DFT results

SevenNet-l3i5 (machine-learned potential) predicts that monoclinic CaIn2OS3 [#8] has an atomic volume of 21.8 Å3/atom. MACE-MPA-0 (machine-learned potential) predicts that D019 WIr3 [P63/mmc] has an atomic volume of 14.7 Å3/atom. Measurements on it find a volume of 14.35 Å³/atom (diffraction). PET-MAD-S 1.6+D3(BJ) (machine-learned potential) predicts that monoclinic BiKO2 [#15] (+3% biaxial strain in the (010) plane) has an atomic volume of 19.2 Å3/atom. Experiment gives unstrained BiKO2 (C2/c) a volume of 18.92 Å³/atom (diffraction). rSCAN predicts that cubic CuTaTiW [#216] has an atomic volume of 15.6 Å3/atom. PBEsol predicts that orthorhombic InN4ScY2 [#65] (at 2.5 GPa) has an atomic volume of 13.0 Å3/atom. PET-MAD-S 1.6 (machine-learned potential) gives monoclinic Bi2S3SbSc6 [#12] an atomic volume of 21.5 Å3/atom. PBEsol predicts that monoclinic Ca2LaSe3 [#12] has an atomic volume of 25.9 Å3/atom. MACE-MPA-0 (machine-learned potential) predicts that cubic AgGaSr2 [#225] has an atomic volume of 31.1 Å3/atom. r2SCAN+rVV10 predicts that orthorhombic CdMg2Pd3Zn2 [#71] has an atomic volume of 15.4 Å3/atom. r2SCAN gives orthorhombic AlAu4Ca2GaMg2 [#21] (-1.5% biaxial strain in the (010) plane) an atomic volume of 20.8 Å3/atom. r2SCAN predicts that orthorhombic GeSe2 [#60] has an atomic volume of 24.5 Å3/atom. PBEsol predicts that tetragonal AlRh2Ti [#123] has an atomic volume of 13.9 Å3/atom. HSE06 predicts that cubic AlCuIr2 [#225] has an atomic volume of 13.1 Å3/atom. PBEsol gives tetragonal AgCuGa4 [#123] an atomic volume of 17.3 Å3/atom. PBEsol predicts that orthorhombic AlGa2N2P [#44] (+2.4% biaxial strain in the (001) plane) has an atomic volume of 14.0 Å3/atom. HSE06 gives tetragonal AlBaMg [#139] (-1% uniaxial strain along [110]) an atomic volume of 32.0 Å3/atom.